First-principles data

When BaHfZn2 (#123) is calculated with DFT-PBEsol (remark: without LO-TO splitting), the highest optical phonon frequency at Γ is 152 cm-1.

We ran DFT-PBEsol on cesium auride (CsAu) (#221) and found that its cell volume per atom is 36.3 Å³ per atom. When it is measured, the volume is 38.71 Å³/atom (diffraction).

We ran MACE-MPA-0 (machine-learned potential) on ZrPtSi2 (Pmn21) (-1.5% biaxial strain in the (001) plane) and found that its strain energy E_s is 5.488 meV atom⁻¹ and its mean in-plane stress (negative in compression) is -3.775 GPa.

We ran DFT-PBEsol on MoO6Re (#123) and found that its electronic DOS in a window of about ±0.2 eV centered on the Fermi energy is 0.158 states/eV per atom.

We ran DFT-PBEsol on IrPb (R-3m) and found that its cell volume per atom is 19.2 Å³ per atom. As measured, IrPb (P63/mmc) has a volume of 19.21 Å³/atom (diffraction).

We ran PET-OMat-S (machine-learned potential) on Co4MoNi2Ta (#38) and found that its lowest optical phonon frequency at Γ (imaginary shown as negative) is 108.9 cm-1.

We ran LAK on theta-dinickel silicide and found that its cell volume per atom is 11.0 Å³ per atom. Experiment gives it a volume of 10.51 Å³/atom (diffraction).

We ran DFT (LDA) on HfIr2NbO8 (#12) (remark: doubtful: it includes the strain energy of another functional's geometry) and found that its ΔH_f is -2.24 eV per atom.

We ran DFT-PBEsol on Br3Cu2Na (#63) and found that its ΔH_f is -0.74 eV per atom.

We ran DFT-r2SCAN on BaO6Ru2Sr (#123) and found that its ΔH_f is -2.06 eV per atom.

We ran DFT-r2SCAN on NaYC2O6 (C2) (+1.6% uniaxial strain along [100]) and found that its theoretical direct gap E_g,dir is 5.270 eV.

When NaLiNb2S6 (R3) is calculated with DFT-PBE, the ΔH_f is -0.90 eV per atom.

When AlAuS2 (#164) is calculated with MACE-MPA-0 (machine-learned potential), the ΔH_f is -0.36 eV per atom.

When TaSnSe4 (P-6m2) is calculated with rVV10, the theoretical band-gap energy is 0.00 eV.

We ran r2SCAN+D3(BJ) on copper(II) selenide (CuSe) (#129) and found that its theoretical density is 6.363 g cm⁻³, its average nearest-neighbor distance is 2.408 Å, its a-axis lattice constant is 3.734 Å, its c lattice constant is 5.335 Å and its shortest interatomic distance involving Cu is 2.408 Å. In experiments on CuSe (klockmannite (α), P63/mmc), the density is 5.99 g/cm³.

We ran DFT-PBEsol on GeIn2O7Si (#8) (-2% [010] uniaxial strain) and found that its cell volume per atom is 12.4 Å³ per atom.

We ran DFT-PBEsol on In6AlAs7 (I-4m2) (-4.5% uniaxial strain along [110], other dimensions held) and found that its average nearest-neighbor distance is 2.561 Å, its shortest As–neighbor distance in the first coordination shell is 2.457 Å and its longest As–neighbour distance in the first coordination sphere is 2.598 Å.

We ran PET-MAD-S 1.6 (machine-learned potential) on In2SbAl2As5 (R3m) (remark: without LO-TO splitting) and found that its highest optical phonon frequency at Γ is 352 cm-1.

When AgAl2Co (#123) is calculated with DFT-r2SCAN, the magnetization M is 0.15 μ_B/atom.

When a nanosheet of AsS3Sc is calculated with PBE+D3(BJ), the theoretical direct gap E_g,dir is 1.359 eV.

When Al3InPd2 (#42) is calculated with MACE-MPA-0 (machine-learned potential), the Voigt–Reuss–Hill shear modulus is 32.76 GPa and the aggregate Young's modulus Y (VRH) is 88.32 GPa.

When t-zirconia is calculated with PBE+U, the theoretical band-gap energy is 4.02 eV. Measurements on ZrO2 (P42/nmc) find a band gap of 5.8 eV (tetragonal).

When C6Si5Ta (#6) is calculated with GFN1-xTB (tight binding), the electronic DOS in a window of about ±0.4 eV centered on the Fermi energy is 0.234 states/eV per atom, the Voigt–Reuss–Hill shear modulus is 99.61 GPa and the aggregate Young's modulus Y (VRH) is 254.1 GPa.

When Mg3STe5Zn3 (#156) is calculated with PET-OMat-S+D3(BJ) (machine-learned potential), the Voigt–Reuss–Hill shear modulus is 16.13 GPa, the aggregate Young's modulus Y (VRH) is 43.27 GPa, the elastic constant C11 is 69.76 GPa, the elastic constant C12 is 38.40 GPa, the elastic constant C13 is 27.85 GPa and the elastic constant C33 is 81.79 GPa.

When CdMgSSe (#160) is calculated with DFT-HSE06, the theoretical direct gap E_g,dir is 2.147 eV.

When GaIn2P2Sb (#156) is calculated with PET-MAD-S 1.6 (machine-learned potential) (remark: without LO-TO splitting), the highest optical phonon frequency at Γ is 346 cm-1.

When magnesium metasilicate (MgSiO3) (#8) ((100) in-plane biaxial strain of -0.75%) is calculated with DFT-PBEsol, the strain energy E_s is 0.336 meV atom⁻¹ and the mean in-plane stress (negative in compression) is -0.960 GPa.

When MoSb2 (Pnnm) is calculated with DFT-PBEsol, the cell volume per atom is 22.8 Å³ per atom.

When a nanosheet of SSeZr is calculated with DFT-PBE (remark: doubtful), the electron affinity χ is 5.10 eV.

We ran BLYP on TaW (#11) and found that its theoretical band-gap energy is 0.00 eV.

We ran DFT-r2SCAN on La2O6ScTi (#225) and found that its theoretical density is 6.075 g cm⁻³, its average nearest-neighbor distance is 2.137 Å, its a-axis lattice constant is 7.991 Å and its ⟨d_NN⟩ (Ti site, 6-fold coordination) is 1.953 Å.

When boron nitride (BN) (#42) (under uniaxial strain of +2.4% in the [100] direction, other dimensions fixed) is calculated with GFN1-xTB (tight binding), the strain energy E_s is 13.29 meV atom⁻¹ and the uniaxial stress (tension positive) is 18.66 GPa.